MACE-MPA-0 (machine-learned potential) run on KLiTa2O6 (Pmm2), -0.8% uniaxial strain along [010] finished: average volume per atom = 12.9 A^3/atom
DFT (PBEsol) run on eta2-AlCu (C2/m), started as P-1 finished: average volume per atom = 13.6 A^3/atom [experimental value: volume 14.03 Å³/atom (diffraction)]
MACE-MPA-0+D3(BJ) (machine-learned potential) run on AlIn2N3 (P3m1, #156), +2% biaxial strain in the (0001) plane finished: average volume per atom = 14.3 A^3/atom
PET-MAD-S 1.6 (machine-learned potential) run on C2Ge2Si3Zr (Pmm2, #25) finished: average volume per atom = 16.1 A^3/atom
DFT (PBEsol) run on NdRbTe2 (R-3m, #166) finished: average volume per atom = 38.0 A^3/atom [experimental value: volume 38.70 Å³/atom (diffraction)]
DFT (PBE) run on β-carborundum finished: average volume per atom = 10.6 A^3/atom [experimental value: volume 10.35 Å³/atom (diffraction)]
r2SCAN meta-GGA run on zinc-blende boron monoarsenide finished: average volume per atom = 13.7 A^3/atom [experimental value: volume 13.63 Å³/atom (diffraction)]
DFT (PBEsol) run on ordered Ge2.5Si0.5N4 (R-3m, #166), +1% biaxial strain in the (0001) plane finished: average volume per atom = 9.8 A^3/atom
PW91 run on α-lithium gallium oxide finished: average volume per atom = 9.3 A^3/atom [experimental value: LiGaO2 (Pna21): volume 10.75 Å³/atom (diffraction)]
PBE+D3(BJ) run on BiSe (P21/c) finished: average volume per atom = 29.6 A^3/atom [experimental value: BiSe (Fm-3m): volume 26.87 Å³/atom (diffraction)]
DFT (PBEsol) run on Au3Co3Ru2 (P4mm, #99) finished: average volume per atom = 13.8 A^3/atom
DFT-LDA run on MgO2Pb (P4mm, #99) finished: average volume per atom = 16.7 A^3/atom
DFT (PBE) run on rock-salt rubidium chloride finished: average volume per atom = 37.6 A^3/atom [experimental value: volume 35.63 Å³/atom (diffraction)]
r2SCAN meta-GGA run on CaO5PbTeTi2 (Amm2, #38) finished: average volume per atom = 17.2 A^3/atom
DFT (PBE) run on Sr2ZrSnO6 (P4/mmm), at 3 GPa finished: average volume per atom = 14.0 A^3/atom
r2SCAN meta-GGA run on NbMnCoAl (F-43m), -1% biaxial strain in the (001) plane finished: average volume per atom = 12.7 A^3/atom
MACE-MPA-0 (machine-learned potential) run on O5SnW (I4mm, #107), at 2 GPa finished: average volume per atom = 19.0 A^3/atom
PBE+U run on Ca3CoIrO6 (C2/c, #15) finished: average volume per atom = 12.4 A^3/atom
PET-OMat-S+D3(BJ) (machine-learned potential) run on antimony(III) sulfide (Sb2S3) (R-3m, #166), +1.2% biaxial strain in the (0001) plane finished: average volume per atom = 24.1 A^3/atom [experimental value: unstrained Sb2S3 (Pnma): volume 24.33 Å³/atom (225 K, diffraction)]
PBE+D3(BJ) run on W3MoS4Se4 (Cm), +0.8% biaxial strain in the (100) plane finished: average volume per atom = 18.9 A^3/atom
PBE+U run on V2SnO6 (R3m) finished: average volume per atom = 15.0 A^3/atom
DFT (PBE) run on In3Lu (Pm-3m, #221) finished: average volume per atom = 24.4 A^3/atom [experimental value: volume 23.59 Å³/atom (diffraction)]
DFT (PBE) run on BaSrTi2O6 (Imm2) finished: average volume per atom = 12.9 A^3/atom
r2SCAN meta-GGA run on Ge3PdPt3Si (Pm, #6) finished: average volume per atom = 16.0 A^3/atom
DFT (PBEsol) run on Ge2S5Sb2 (Cm, #8), +1% biaxial strain in the (001) plane finished: average volume per atom = 22.7 A^3/atom
PBE+D3(BJ) run on NbS4V (P-6m2, #187) finished: average volume per atom = 17.7 A^3/atom
DFT (PBEsol) run on wurtzite-stannite Cu2MgSe4Si, -1.5% uniaxial strain along [100] finished: average volume per atom = 21.5 A^3/atom [experimental value: unstrained Cu2MgSe4Si (Pmn21): volume 21.98 Å³/atom (293 K, diffraction)]
DFT (PBEsol) run on Al3AsP2 (P3m1, #156), +2.25% biaxial strain in the (10-10) plane finished: average volume per atom = 21.9 A^3/atom
DFT (PBE) run on half-Heusler NiSiTi finished: average volume per atom = 14.4 A^3/atom [experimental value: NiSiTi (Pnma): volume 13.19 Å³/atom (diffraction)]
DFT (PBEsol) run on BLiO4Pb (I-4, #82) finished: average volume per atom = 11.7 A^3/atom
DFT-LDA run on CaMoO6Sr2 (Fm-3m, #225) finished: average volume per atom = 13.5 A^3/atom [experimental value: CaMoO6Sr2 (P21/c): volume 13.79 Å³/atom (diffraction)]
DFT (PBEsol) run on InN5Sc3Y (Cm, #8) finished: average volume per atom = 12.1 A^3/atom